Computed values

Within HISS, tetragonal Al₂RhCu (space group P4/mmm, no. 123) (remark: doubtful: the cell and its end members may not have kept one structure) is found to have a mixing energy relative to RhAl and CuAl in the Pm3̄m structure of -19.11 meV per atom.

orthorhombic ZnInScSe₃ (space group Cmcm, no. 63) was studied in GGA-PBEsol, where its bulk modulus B0 equals 34 GPa.

Ag6TaNbS8 (space group P-4m2) was studied in BLYP, where its directionally averaged hole effective mass (harmonic mean) equals 0.917 m0.

monoclinic PbLi₂GeS₃Se (space group Cm, no. 8) (+2% biaxial strain parallel to (010)) was studied in HISS, where its calculated electronic band gap equals 3.02 eV.

orthorhombic MgSrBaTe₃ (space group Cmcm, no. 63) (using the BaCaMgTe₃ cell parameters) was studied in r2SCAN meta-GGA (remark: without LO-TO splitting), where its highest Γ-point phonon frequency equals 277 1/cm.

Within r2SCAN meta-GGA, Y2SiS (space group I41/amd) is found to have an average volume per atom of 23.3 Å^3/atom.

Within GGA-PBEsol, BaTiP2 (space group R-3m) (on the lattice of BaZrP2) is found to have an electronic density of states near the Fermi level (within about 0.2 eV) of 0.292 states/eV per atom and a Fermi-surface average of vF of 4.597 10⁵ m/s.

Within HSE06 hybrid DFT, monoclinic SnAg₄Au (space group C2/m, no. 12) (remark: without LO-TO splitting) is found to have a highest Γ-point phonon frequency of 149 1/cm.

Within DSH, NaZnP (space group P-6m2) is found to have a calculated minimum vertical band gap of 1.698 eV.

Within WC, tetragonal AgSb₂Sn (space group P4mm, no. 99) is found to have an electronic density of states near the Fermi level (within about 0.2 eV) of 0.549 states/eV per atom and a Fermi-surface average of vF of 8.488 10⁵ m/s.

Within r²SCAN+D3(BJ), 3R-MoSe₂ (+0.5% uniaxial strain parallel to [11̄00]) is found to have an average volume per atom of 20.5 Å^3/atom.

rhombohedral Hg₅Se₂Te₃ (space group R3m, no. 160) (+0.75% uniaxial strain parallel to [11̄00]) was studied in HSE06 hybrid DFT, where its average volume per atom equals 33.0 Å^3/atom.

Within SevenNet-l3i5 (machine-learned potential), rhombohedral MgBe₃SeTe₃ (space group R3m, no. 160) is found to have a bulk modulus B0 of 42 GPa.

hexagonal Cd₂Y (space group P6/mmm, no. 191) was studied in BEEF-vdW, where its heat of formation equals -0.30 eV/atom.

Within GGA-PBEsol, rhombohedral Cd₂Pt₂SSe₃ (space group R3m, no. 160) is found to have an electronic density of states near the Fermi level (within about 0.2 eV) of 0.373 states/eV per atom.

Within MEAM (force field), tetragonal Pt₄Ti₃ (space group I4/mmm, no. 139) (-1.6% uniaxial strain parallel to [100]) is found to have an average volume per atom of 15.8 Å^3/atom.

orthorhombic AuAgBaS₂ (space group Cmme, no. 67) was studied in PET-OMAD-S (machine-learned potential), where its lowest ω_opt(Γ) (< 0 if imaginary) equals 41.45 1/cm.

ScPd2AgGa2 (space group P-3m1) was studied in HSE06 hybrid DFT (remark: doubtful: it includes the strain energy of another functional's geometry), where its heat of formation equals -0.71 eV/atom.

Within HSE06 hybrid DFT, Cu2TiS3 (space group C2/m) is found to have a calculated minimum vertical band gap of 1.366 eV.

Within HSE06 hybrid DFT, MoSnPb (space group Ima2) is found to have a polycrystalline P-wave velocity of 4.651 km s⁻¹, a transverse wave speed cT in a polycrystalline solid of 2.799 km s⁻¹ and a Debye temperature derived from elastic moduli of 332.2 K.

Within HSE06+BSE, trigonal SnHf₂O₆ (space group P3̄1m, no. 162) is found to have a lowest direct exciton binding energy of 0.523 eV and a RI at 589 nm (incl. excitons) of 2.136.

Within DFT-LDA, orthorhombic Ti₂As₂TeSe (space group Imm2, no. 44) is found to have an electronic density of states near the Fermi level (within about 0.4 eV) of 0.224 states/eV per atom.

orthorhombic Ga₄AgCuAs₂Te₄ (space group C222, no. 21) was studied in PET-OMat-S (machine-learned potential), where its bulk modulus B0 equals 48 GPa.

orthorhombic ZnMgGeO₄ (space group Cmc2₁, no. 36) was studied in r2SCAN meta-GGA, where its directionally averaged hole effective mass (harmonic mean) equals 1.546 m0 and its highest zone-center phonon frequency of the computed cell equals 716.5 1/cm.

cubic GaNiTa (space group F4̄3m, no. 216) (+2% biaxial strain parallel to (001)) was studied in B1WC, where its calculated minimum vertical band gap equals 0.595 eV, its strain energy Es equals 12.00 meV per atom and its average in-plane stress (tensile positive) equals 6.572 GPa.

Within r2SCAN meta-GGA, orthorhombic AlGa₃PAs₃ (space group Pmm2, no. 25) (+0.75% uniaxial strain parallel to [010]) is found to have a strain energy Es of 0.488 meV per atom and a σ_uniaxial (tensile > 0) of 0.937 GPa.

Within B1WC, cubic BeO₂ (space group Pa3̄, no. 205) (-1% biaxial strain parallel to (001)) is found to have a calculated electronic band gap of 6.10 eV.

orthorhombic Ga₅InSr₄Si₂ (space group Imm2, no. 44) was studied in GAM, where its heat of formation equals -0.10 eV/atom.

Within HSE06 hybrid DFT, scheelite-type LuAsO₄ is found to have a calculated electronic band gap of 5.86 eV.

HfO2 (space group P42/nmc) (at 7.5 GPa) was studied in vdW-DF3-opt1, where its average volume per atom equals 10.6 Å^3/atom. When HfO2 (P21/c) at ambient pressure is measured, the volume is 11.53 Å³/atom (diffraction).

monoclinic CoAsO₄ (space group C2/m, no. 12) (under an applied pressure of 6 GPa) was studied in MACE-MPA-0+D3(BJ) (machine-learned potential), where its average volume per atom equals 10.0 Å^3/atom.

Within OFR2, LiGeP (space group R3m) is found to have a conduction-band effective mass of 0.31 m0.